Task: estimate the r2SCAN result for rhombohedral BaCeO3.
Answer: cell volume per atom 17.2 Å^3/atom
Experiment gives it a volume of 17.32 Å³/atom (diffraction).

Q: What does PBEsol give for orthorhombic AlAsO4 in No. 62?
A: The cell volume per atom is 10.6 Å^3/atom.
Experiment gives AlAsO4 (P3121) a volume of 13.61 Å³/atom (173 K, diffraction).

Q: What does r2SCAN+rVV10 give for BaSrTe2 in R-3m?
A: The cell volume per atom is 40.0 Å^3/atom.

Task: estimate the r2SCAN result for Rh3Ga5Ge2 in I-43m.
Answer: cell volume per atom 16.4 Å^3/atom

Q: What does r2SCAN+rVV10 give for tetragonal Ba3ZnON2 in No. 123?
A: The cell volume per atom is 21.8 Å^3/atom.

Task: estimate the r2SCAN+rVV10 result for trigonal YIrI in No. 164 (no spin).
Answer: cell volume per atom 29.2 Å^3/atom

Q: What does rev-vdW-DF2 give for rhombohedral Tl2SrXeSe2 in No. 166?
A: The cell volume per atom is 38.5 Å^3/atom.

Q: What does r2SCAN give for tetragonal PtGa4 in No. 123?
A: The cell volume per atom is 19.0 Å^3/atom.

Task: estimate the r2SCAN+rVV10 result for monoclinic Rb2SnO2 in No. 14.
Answer: cell volume per atom 24.2 Å^3/atom
Experiment gives Rb2SnO2 (P212121) a volume of 24.10 Å³/atom (diffraction).

Task: estimate the r2SCAN+rVV10 result for wurtzite AlSb.
Answer: cell volume per atom 29.2 Å^3/atom
When AlSb (F-43m) is measured, the volume is 28.86 Å³/atom (diffraction).

Task: estimate the r2SCAN result for gahnite (ZnAl2O4).
Answer: cell volume per atom 9.4 Å^3/atom
As measured, it has a volume of 9.44 Å³/atom (diffraction).

Task: estimate the r2SCAN+rVV10 result for rhombohedral Ca2O(OH)2 in No. 166.
Answer: cell volume per atom 11.3 Å^3/atom

Q: What does r2SCAN+rVV10 give for monoclinic Tl5P3O10 in No. 5?
A: The cell volume per atom is 17.9 Å^3/atom.

Q: What does r2SCAN give for tetragonal TbW2Si2C in No. 123?
A: The cell volume per atom is 15.6 Å^3/atom.

Q: What does PBE give for Sc3Ir in Pm-3m?
A: The cell volume per atom is 19.7 Å^3/atom.

Q: What does r2SCAN give for CaCrO4 in I41/a?
A: The cell volume per atom is 12.3 Å^3/atom.
In experiments on CaCrO4 (I41/amd), the volume is 13.89 Å³/atom (diffraction).

Task: estimate the r2SCAN result for LaRuIn in P-62m.
Answer: cell volume per atom 22.9 Å^3/atom

Task: estimate the r2SCAN result for tetragonal MoReSi3 in No. 129.
Answer: cell volume per atom 13.3 Å^3/atom

Q: What does r2SCAN+rVV10 give for tetragonal Hf7Rh8Hg3Cd2 in No. 123?
A: The cell volume per atom is 18.2 Å^3/atom.

Task: estimate the BEEF-vdW result for hexagonal Pd6Si2P in No. 174.
Answer: cell volume per atom 14.8 Å^3/atom

Task: estimate the r2SCAN result for orthorhombic MgAlSi in No. 62.
Answer: cell volume per atom 17.5 Å^3/atom

Task: estimate the r2SCAN+rVV10 result for cubic PdPb2 in No. 225.
Answer: cell volume per atom 25.1 Å^3/atom
In the lab, PdPb2 (I4/mcm) shows a volume of 22.95 Å³/atom (diffraction).

Q: What does PBE give for cubic Pt2TiAl in No. 225?
A: The cell volume per atom is 15.5 Å^3/atom.

Q: What does r2SCAN give for rhombohedral Pt6In2Ga2B in No. 166?
A: The cell volume per atom is 17.1 Å^3/atom.